[SCAN] MgSnSbAs in Cc (remark: doubtful: it includes the strain energy of another functional's geometry): E_form = -0.2 eV atom⁻¹
[PET-OMAD-S (machine-learned potential)] Mg2Ag2AsP in P4mm, #99, 1/1 SL: cell volume per atom = 18 Å^3/atom
[DFT-PBEsol] InVO4 in I41/a: calculated band gap Eg = 1.6 eV
[DFT (r2SCAN)] gamma-titanium aluminide: unit cell dimension a = 2.815 Å, unit-cell edge length c = 4.054 Å, crystal density = 3.870 g cm⁻³, nearest-neighbor distance averaged over all atoms = 2.815 Å, mean Ti–neighbor distance (12 nearest neighbors) = 2.832 Å; vs observed: TiAl (tetragonal P4/mmm): a = 2.831, c = 4.067 Å (phase in multiphase Ta-doped Ti-Al alloy, XRD Rietveld refinement); TiAl (γ, L1_0, P4/mmm): density 3.837 g/cm³
[DFT-PBEsol] L12 TiAl3 in Pm-3m: E_form = -0.4 eV atom⁻¹; vs observed: TiAl3 (I4/mmm): formation enthalpy -34 kcal/mol
[DFT-PBEsol] rutile GeO2 in P42/mnm: 50th-percentile optical transition energy = 9.892 eV
[PET-OMAD-S (machine-learned potential)] Zr6CdIn in Pm-3, #200, 1/1 SL: bulk elastic modulus = 97 GPa
[MACE-MPA-0 (machine-learned potential)] La2FeRuAl6 in P4/mmm, #123, 2/2 SL: cell volume per atom = 20 Å^3/atom
[mBEEF] Y2C3N6 in C2/m, #12 (remark: doubtful: it includes the strain energy of another functional's geometry): E_form = -1.0 eV atom⁻¹
[DFT (r2SCAN)] theta-TaN in P-6m2: cell volume per atom = 11 Å^3/atom; vs observed: volume 10.78 Å³/atom (diffraction)
[mBEEF] CsBaSb in P4/nmm (remark: doubtful): mh* (harmonic average over directions) = 1.218 m_0
[DFT-PBEsol] VPdIr4 in C2/m, #12: N(E) within ~0.4 eV of EF = 1.028 states/eV per atom
[hybrid DFT (HSE06)] Mg4ZnSiAl4 in Pmmm, #47, 1/1 SL: cell volume per atom = 18 Å^3/atom
[DFT (r2SCAN)] Sr2OTe in P4/nmm, #129 (remark: doubtful: two programs disagree under PBEsol): E_form = -2.5 eV atom⁻¹
[DFT (r2SCAN)] BeMg2SSe2 in Imm2, #44 (remark: doubtful): CBM effective mass = 0.44 m_0
[optPBE-vdW] InSb2Te4, sheet, two layers, parallel, Te over Te: calculated band gap Eg = 0.0 eV
[DFT-PBEsol] L12 FePt3 in Pm-3m (remark: not the ground state): N(E) within ~0.4 eV of EF = 1.115 states/eV per atom, spin polarization around the Fermi energy = -39.78 %, largest local spin magnetic moment μ_spin = 3.197 Bohr magnetons, magnetocrystalline anisotropy energy (positive for an easy axis) = 0.000 meV atom⁻¹, magnetocrystalline anisotropy constant K (K > 0 for an easy axis) = 0.000 MJ/m³; vs observed: ordered moment 3.3 μB (Cu3Au type, for Fe, 0 K, saturation moment); FePt3 (chemically disordered, Fm-3m): magnetic anisotropy constant 0.006 MJ/m³ (film, uniaxial Ku, disordered by ion irradiation)
[WC] RuWO4 in Cmmm, 1 + 1 superlattice: cell volume per atom = 11 Å^3/atom
[MACE-MPA-0 (machine-learned potential)] D022 NbPd3 in I4/mmm: E_form = -0.4 eV atom⁻¹
[DFT (r2SCAN)] La2Ir3NiP4 in P-4m2: unit cell dimension a = 4.219 Å, unit-cell edge length c = 9.467 Å, crystal density = 10.22 g cm⁻³, nearest-neighbor distance averaged over all atoms = 2.551 Å, mean P–neighbor distance (4 nearest neighbors) = 2.402 Å
[DFT (r2SCAN)] Cu2AuGaSe4 in I-42m, #121: calculated band gap Eg = 0.0 eV
[DFT-PBEsol] LiSePS in Pm, #6: mean nearest-neighbour (NN) separation for phosphorus = 2.072 Å
[DFT-PBEsol] Ag2AuIn in P3m1, #156: E_form = 0.0 eV atom⁻¹
[SOGGA] Eu2Ir3Pt in R-3m, #166: net spin moment = 2.1 μB per atom